{"formula": "PbHfS₃", "sg": "Pm-3m", "measured": "PbHfS3 (Pnma): volume 23.40 Å³/atom (diffraction)", "xc": "SCAN", "V/N [Å3/atom]": 23.8}